compound	space group	system	measured	functional	remark	result
CoCrS2Br2	-	free-standing 2D crystal, +1% in-plane biaxial strain	-	DFT (PBEsol)	-	workfunction 5.8 eV
Co2CS	Pmn21	-	-	PET-OMat-S (machine-learned potential)	without LO-TO splitting	maximum zone-center phonon frequency (no LO-TO splitting) 636 1/cm
SiSn	Pmma	-	-	GFN1-xTB (tight binding)	-	V/N 27 Å³ per atom
2H-InAs	-	(0001) biaxial strain, ε = -3%	InAs (wurtzite, P63mc): band gap 0.44 eV (nanostructure, 300 K, polarized photocurrent spectroscopy)	DFT (PBEsol)	-	theoretical band gap 0.0 eV
Fe3Ni2	C2/m	-	-	PW91	-	theoretical band gap 0.0 eV
MoSSe	P-6m2	+2.25% [11-20]/[1-100] shear strain	MoSSe (Janus 1H monolayer, P3m1): optical gap 1.75 eV (monolayer, 77 K, photoluminescence)	HSE06@PBE	-	theoretical band gap 1.2 eV
Ba3Al2Si2	Immm	(100) biaxial strain, ε = +3%	Ba3Al2Si2 (Immm): a = 4.204, b = 5.081, c = 19.57 Å (diffraction, on the paper's own axes)	r2SCAN meta-GGA	-	cell parameter a 4.271 Å; length of lattice vector b 5.295 Å; c 20.55 Å; density ρ 3.731 g/cm3; mean nearest-neighbour (NN) spacing 2.991 Å; shortest bond length from Ba to its first coordination sphere 3.553 Å
SnSi2O6	C222	in the GeSi2O6 lattice	-	DFT (PBEsol)	-	electron band mass 0.63 m₀
CoPdNi2	Pmm2	(010) biaxial strain, ε = +1.2%	-	EAM (force field)	-	V/N 12 Å³ per atom
MgI2	-	free-standing 2D crystal	-	r2SCAN meta-GGA	-	average in-plane Young's modulus of the sheet 30.38 N/m
IrNi3Si4	Pm	-	-	DFT (PBEsol)	-	V/N 12 Å³ per atom
MgCd2ZnO4	Pmmm	at a pressure of 3 GPa	-	HSE06 hybrid DFT	-	theoretical minimum vertical band gap 1.503 eV
GeBiSbTe4	I-4m2	-	-	DFT (PBE)	-	V/N 34 Å³ per atom
2H-ZnSe	-	-	band gap 2.8 eV (wurtzite, 300 K, direct)	DFT (PBE)	-	theoretical minimum vertical band gap 1.391 eV
InGaS2	P-6m2	-	-	PBE+D3(BJ)	-	lowest optical phonon frequency at Γ (imaginary shown as negative) 18.03 1/cm
Mg2ZnO3	P-3m1	ε_[0001] = -0.8%, uniaxial	-	r2SCAN+D4	-	lowest optical phonon frequency at Γ (imaginary shown as negative) 147.7 1/cm; direction-averaged optical dielectric constant 3.442; static refractive index n(0) averaged over directions 1.855; birefringence n_∥ − n_⊥ relative to the optic axis -0.023
TiTa2NbO8	Immm	at a pressure of 2 GPa	-	DFT (PBEsol)	-	average DOS within approximately ±0.4 eV of the Fermi level 0.517 states/eV per atom
Mn3Co2Pt5	P2/m	+3.38% [001]/[010] shear strain	-	DFT (PBE)	-	average DOS within approximately ±0.2 eV of the Fermi level 0.825 states/eV per atom; spin polarization near the Fermi level -18.08 %; maximum site-projected spin moment 3.630 Bohr magnetons; E(ε) − E(0) 3.898 meV per atom; τ_shear 2.589 GPa
bcc V	-	-	volume 13.86 Å³/atom (diffraction)	DFT (PBEsol)	-	V/N 13 Å³ per atom
VW3MoC4N	Cm	ε_[100] = +1.5%, uniaxial	-	r2SCAN meta-GGA	-	maximum first-shell Mo–neighbour separation r_max 2.222 Å; mean strain normal to the load axis -0.280 %
In5GaP6	Pm	-4.5% uniaxial strain along [010]	-	DFT-LDA	-	maximum first-shell P–neighbour separation r_max 2.558 Å; mean strain normal to the load axis 1.220 %
CaIn	Pm-3m	ε_[111] = -2%, uniaxial	-	r2SCAN meta-GGA	-	V/N 28 Å³ per atom
TiSe2	Fm-3m	at a pressure of 2 GPa	-	SevenNet-0 (machine-learned potential)	-	enthalpy difference with respect to the P42/nmc structure -0.440 meV per atom
AuCu5Cl6	P3m1	-	-	DFT-LDA	-	electron band mass 0.26 m₀
GaAl2BAs4	Cm	-	-	r2SCAN meta-GGA	-	cell parameter a 14.30 Å; length of lattice vector b 3.843 Å; c 6.697 Å; density ρ 4.403 g/cm3; mean nearest-neighbour (NN) spacing 2.280 Å; angle between the a and c axes of the conventional cell 117.1 deg
GaIn2P3	I-4m2	-	-	PET-OMAD-S (machine-learned potential)	-	V/N 24 Å³ per atom
δ2-MoN	-	-	-	DFT (PBE)	-	average DOS within approximately ±0.2 eV of the Fermi level 0.466 states/eV per atom; Fermi-surface average of v_F 6.955 10⁵ m/s
MgZnSn2O6	R3	-	-	PW91+U	-	electron band mass 0.24 m₀
TaTiN	P4/nmm	(100) biaxial strain, ε = +0.5%	-	PET-OMat-S (machine-learned potential)	-	V/N 13 Å³ per atom
NaLiTa2O6	R32	ε_[1-100] = +4.5%, uniaxial	-	HSE06@PBE	-	theoretical minimum vertical band gap 4.626 eV
In2GaP2As	P3m1	-	-	PBE+D3(BJ)	-	theoretical band gap 0.2 eV
CuI	-	sheet	-	GFN1-xTB (tight binding)	-	lowest optical phonon frequency at Γ (imaginary shown as negative) 22.55 1/cm